Calculations on ordered Si3.5Ge0.5C3 (R3m) (at a pressure of 6 GPa) with rev-vdW-DF2 yield a V/N of 11.4 Å3/atom. Calculations on Ta6AuPd (Pm-3) with DFT (PBEsol) yield a V/N of 17.1 Å3/atom. Calculations on Hf2ZrGeO8 (C222) with DFT (PBE) yield a V/N of 13.4 Å3/atom. With DFT-LDA, we obtain for BaCuSnO4 (I4mm) (at a pressure of 8 GPa) a V/N of 12.5 Å3/atom. Calculations on Ga5AlN6 (P31m) with DFT (PBEsol) yield a V/N of 11.2 Å3/atom. Calculations on wurtzite ZnO (P63mc) (at 20 GPa) with PET-OMAD-S (machine-learned potential) yield a V/N of 10.6 Å3/atom. As measured, ZnO (P63mc) at ambient pressure has a volume of 11.90 Å³/atom (298 K, diffraction). Calculations on HfZrSi2O8 (I-4m2) (+3% isotropic strain within the (001) plane) with SevenNet-l3i5 (machine-learned potential) yield a V/N of 11.6 Å3/atom. Calculations on WO3 (P4/nmm) (-3% isotropic strain within the (110) plane) with MACE-MPA-0 (machine-learned potential) yield a V/N of 13.7 Å3/atom. Experiment gives unstrained WO3 (P4/nmm) a volume of 13.83 Å³/atom (diffraction). With DFT (PBE), we obtain for Tl2Ba2CuO6 (I4/mmm) (+1.5% isotropic strain within the (100) plane) a V/N of 16.9 Å3/atom. As measured, unstrained Tl2Ba2CuO6 (Cmce) has a volume of 15.87 Å³/atom (diffraction). With GFN1-xTB (tight binding), we obtain for ordered Sn0.5Ge0.5 (Pmm2) (-2% uniaxial strain parallel to [010]) a V/N of 28.2 Å3/atom. Calculations on Sc6InAlN8 (Pmmm) (-1.5% uniaxial strain parallel to [100]) with PET-OMat-S+D3(BJ) (machine-learned potential) yield a V/N of 11.0 Å3/atom. With DFT (PBEsol), we obtain for Fe2Co3Ni3 (P4mm) (+1% uniaxial strain parallel to [001]) a V/N of 10.6 Å3/atom. Calculations on AgI-IV with PBE+D3(BJ) yield a V/N of 30.1 Å3/atom. Experimentally, AgI (P6mm) has a volume of 34.45 Å³/atom (diffraction). Calculations on Cd3Zn5S5Se3 (Cm) (+0.8% uniaxial strain parallel to [010]) with Stillinger-Weber (force field) yield a V/N of 22.8 Å3/atom. Calculations on In3Ga (Cmmm) (at 4 GPa) with DFT (PBEsol) yield a V/N of 22.1 Å3/atom. Calculations on Fe (Fm-3m) with WC yield a V/N of 10.0 Å3/atom. In the lab, it shows a volume of 11.58 Å³/atom (diffraction). Calculations on PbCdSSe (R3m) with WC yield a V/N of 30.6 Å3/atom. Calculations on AlGa (P4/mmm) (at 4 GPa) with MACE-MPA-0 (machine-learned potential) yield a V/N of 16.4 Å3/atom. With DFT (PBEsol), we obtain for Ti5Al2C3 (R-3m) (+1% uniaxial strain along [1-100]) a V/N of 13.0 Å3/atom. With DFT (PBE), we obtain for GeNiSi (F-43m) (+2% isotropic strain within the (001) plane) a V/N of 15.0 Å3/atom. Calculations on ordered ZnSe0.25Te0.75 (P-4m2) with DFT (PBE) yield a V/N of 28.3 Å3/atom. Calculations on CsAuSe (Cmcm) with DFT (PBEsol) yield a V/N of 35.4 Å3/atom. Measurements on it find a volume of 35.34 Å³/atom (diffraction). Calculations on CaCu2S2 (I4/mmm) with AM05 yield a V/N of 16.1 Å3/atom. With LDA+U, we obtain for half-Heusler LuPtBi a V/N of 23.2 Å3/atom.